DFT results

According to PBEsol, cubic antiperovskite Ba3SnO has a bulk modulus B of 41 GPa.
According to r2SCAN, Na2MnBr2Cl2 (Pmm2, orthorhombic) has a bulk modulus B of 19 GPa.
At the PET-OMAD-S (machine-learned potential) level, In2AlGa5P6Sb2 (Pm, monoclinic) shows a bulk modulus B of 65 GPa.
As measured, MoP (WC-type hexagonal, P-6m2) has a bulk modulus of 213 GPa (powder, 300 K, high-pressure synchrotron XRD). At the HSE06 level, MoP (Pnma, orthorhombic) shows a bulk modulus B of 228 GPa.
According to SevenNet-l3i5 (machine-learned potential), CoAu5 (P4/mmm, tetragonal) has a bulk modulus B of 161 GPa.
At the PBEsol level, Pd2AgGa (P4/mmm, tetragonal) shows a bulk modulus B of 158 GPa.
According to PET-OMat-S+D3(BJ) (machine-learned potential), La8Te11S (C2, monoclinic) has a bulk modulus B of 29 GPa.
According to r2SCAN, CoNiCu (P4mm, tetragonal) has a bulk modulus B of 192 GPa.
According to PET-OMAD-S (machine-learned potential), Ti15In6Bi2As (Fmmm) has a bulk modulus B of 107 GPa.
At the r2SCAN level, Sc8AgGa2 (C2/m) shows a bulk modulus B of 67 GPa.
At the PBEsol level, Ca6SeTe2S3 (C2, monoclinic) shows a bulk modulus B of 51 GPa.
At the MACE-MPA-0 (machine-learned potential) level, RhNi4Al5 (P4/mmm) shows a bulk modulus B of 177 GPa.
According to MACE-MPA-0 (machine-learned potential), Ti5NiGa4 (P4/mmm, tetragonal) has a bulk modulus B of 125 GPa.
According to r2SCAN, ZnGeSbAs (I212121) has a bulk modulus B of 61 GPa.
At the SevenNet-0 (machine-learned potential) level, Bi3SbO6 (Pc, monoclinic) shows a bulk modulus B of 36 GPa.
According to PBEsol, Rb2LiCoCl6 (P-3m1, trigonal) has a bulk modulus B of 13 GPa.
At the PET-OMat-S (machine-learned potential) level, NiGa2Al (Cmcm, orthorhombic) shows a bulk modulus B of 96 GPa.
According to PBEsol, RuFeIr3 (C2/m, monoclinic) has a bulk modulus B of 313 GPa.
At the PET-OMat-S (machine-learned potential) level, SrRhNiGa2 (I-4m2, tetragonal) shows a bulk modulus B of 69 GPa.
At the HSE06 level, ZrPt6Ag (P4/mmm) shows a bulk modulus B of 226 GPa.
According to PET-OMat-S (machine-learned potential), Pd2Au2AgCu2 (C2/m, monoclinic) has a bulk modulus B of 137 GPa.
According to PET-MAD-S 1.6 (machine-learned potential), Mg2ZrRh (P4mm) (remark: doubtful: it relaxed to a cell whose proportions differ from the given one's by over 8%) has a bulk modulus B of 65 GPa.
At the PBEsol level, In4GaAs2Sb3 (I-4m2) shows a bulk modulus B of 48 GPa.
At the PBEsol level, MgAs2O6 (P-31m, trigonal) shows a bulk modulus B of 143 GPa.
According to rVV10, TaNbPdS6 (Cm, monoclinic) has a bulk modulus B of 47 GPa.
According to PBEsol, LaPtSiGe (Amm2, orthorhombic) has a bulk modulus B of 118 GPa.
According to PET-MAD-S 1.6 (machine-learned potential), CaRuGa2 (R-3m, rhombohedral) has a bulk modulus B of 73 GPa.
According to PBEsol, Mn3Fe3Ni4 (P4/mmm, tetragonal) (remark: doubtful) has a bulk modulus B of 222 GPa.
At the PBEsol level, Ca3Mg4 (P63/m, hexagonal) shows a bulk modulus B of 25 GPa.
According to MACE-MPA-0 (machine-learned potential), Be2SnPbPAs3 (P1, triclinic) has a bulk modulus B of 68 GPa.
At the r2SCAN level, PdPt5AlIn (Immm, orthorhombic) shows a bulk modulus B of 222 GPa.
At the HSE06 level, Mg2Sc3Hf (P4/mmm, tetragonal) shows a bulk modulus B of 58 GPa.